DFT results

Within HSE06 hybrid DFT, Cu2ZnGeO4 in P2/c, No. 13 is found to have a calculated least direct gap of 2.26 eV, a calculated band gap with spin-orbit coupling of 2.13 eV, a density of 6.13 g/cm³ and an energy above competing phases of 27 meV/atom.
Within r2SCAN+rVV10, CsCuTiSeS2 in Pnma, No. 62 is found to have an elongation of the equilibrium shape of 1.02, a flatness of the equilibrium shape of 1.03, a share of the equilibrium shape on its main form of face of 38 %, a mean surface energy of the equilibrium shape of 0.45 J/m², a formation energy of a 5 nm particle of -1.194 eV per atom and a sphericity of the equilibrium shape of 0.92.
Within r2SCAN meta-GGA, the SrCa3Lu8O16(010) surface in Pmn2_1, No. 31 is found to have a surface energy of 1.07 J/m2.
Within r2SCAN meta-GGA, SnSi9 in C2/m, No. 12 is found to have a density of 2.89 g/cm³, an energy above competing phases of 54 meV/atom and a cohesive energy of 4.47 eV/atom.
(CO2)2(SO3) in C2, No. 5 was studied in HSE06 hybrid DFT, where its calculated least direct gap equals 6.39 eV.
Ra3Pb6Te2Se7 in P-31m, No. 162 was studied in r2SCAN+rVV10, where its bulk modulus equals 46 GPa.
β-MgCl2 in P-3m1 was studied in a hybrid's calculation of manganese's light (HSE06 ΔSCF on r2SCAN+U's structure, scaled to measurement), where its energy of Mn²⁺'s emission equals 1.91 eV.
Within r2SCAN+rVV10, the Na2LuScO4(31-1) surface in C2/m, No. 12 is found to have an ionization energy of 4.66 eV.
Within r2SCAN+rVV10, Mg3Hg2Se5 in I-4m2, No. 119 is found to have a bulk modulus of 52 GPa.
calcio-olivine (Ca2SiO4) was studied in HSE06 hybrid DFT, where its calculated band gap equals 5.93 eV.
Gd7TaV7O29(BO3) in Cm, No. 8 was studied in HSE06 hybrid DFT, where its energy of formation equals -3.02 eV/atom.
Within DFT (PBEsol), the Zn2Ta3O5N3(010) surface in Cmc2_1, No. 36 is found to have an ionization energy of 6.13 eV.
BiSbF7 in P1 was studied in r2SCAN meta-GGA, where its electron self-trapping energy equals 1.66 eV, its depth of the self-trapped electron's level equals 3.43 eV and its self-trapping energy of an electron on a metal or metalloid equals 1.66 eV.
Within r2SCAN meta-GGA, La3Hf4N8 in R-3m is found to have a net moment of 0.00 μB/atom.
AgInTe2 chalcopyrite was studied in HSE06+D3, where its net moment equals 0.00 μB/atom.
Sc2Te3 in Fddd, No. 70 was studied in r2SCAN+rVV10, where its shear modulus equals 28 GPa and its Young's modulus equals 69 GPa.
Fe3Co5NiGaSi2 in Pmn2_1, No. 31 was studied in r2SCAN meta-GGA, where its largest atomic moment equals 3.11 μB, its magnetisation equals 1.50 T, its size of the spin polarisation at Fermi level equals 25 % and its lead of parallel spins over the best other order equals 9 meV per magnetic atom.
Ni3In2Bi in P6/mmm, No. 191 was studied in r2SCAN meta-GGA, where its bulk modulus equals 104 GPa.
the TaTeSe(0001) surface in P-3m1, No. 164 was studied in r2SCAN+rVV10, where its work function equals 5.06 eV.
Within r2SCAN+rVV10, K8PdI6 in Fm-3m, No. 225 is found to have a shear modulus of 6 GPa and a Young's modulus of 15 GPa.
the CaCu4Al(201) surface in Cmmm, No. 65 was studied in r2SCAN meta-GGA, where its work function equals 3.75 eV.
Within r2SCAN meta-GGA, perovskite SrIrO3 in Pnma, No. 62 is found to have a largest atomic moment of 0.46 μB, a magnetisation of 0.19 T, a size of the spin polarisation at Fermi level of 87 % and a lead of parallel spins over the best other order of 18 meV per magnetic atom.
Within r2SCAN+rVV10, the Rb2Na(0001) surface in P6_3/mmc, No. 194 is found to have a surface energy of 0.12 J/m2.
Within r2SCAN meta-GGA, Ni2PtAl2Si in P-3m1 is found to have an energy of formation of -0.63 eV/atom.
the Pd3Au2Hg2Cd4(010) surface in Cmmm, No. 65 was studied in RPBE (remark: relaxed again to a b axis 6% longer than its try's), where its adsorption energy of O by RPBE equals 2.68 eV.
Pb2ZrO6 in Pbcn, No. 60 was studied in HSE06 hybrid DFT, where its calculated least direct gap equals 2.19 eV.
BaCaAu4O8 in I-4 was studied in HSE06 hybrid DFT, where its net moment equals 0.00 μB/atom.
The (001) surface of NbTcO6 in P-421m was studied in HSE06, as a correction to r2SCAN+rVV10 (remark: the crystal distorts in a learned potential), where its ionisation energy by HSE06 equals 8.59 eV and its electron affinity by HSE06 at the most stable face equals 6.02 eV.
Within DFT (PBEsol), LiSr4B3N6 in Im-3m is found to have an energy of formation of -1.15 eV/atom.
RbIr4GaAl2Si in P4/nmm, No. 129 was studied in r2SCAN meta-GGA, where its density equals 9.54 g/cm³, its energy above competing phases equals 67 meV/atom, its cohesive energy equals 5.55 eV/atom and its states at Fermi level equals 0.29 per eV per atom.
Within r2SCAN meta-GGA, (NH4)3NaSn4F12 in P1 is found to have a hole self-trapping energy of 1.51 eV and a depth of the self-trapped hole's level of 3.32 eV.
KLiPt4Al8 in R-3m, No. 166 was studied in r2SCAN meta-GGA, where its net moment equals 0.00 μB/atom.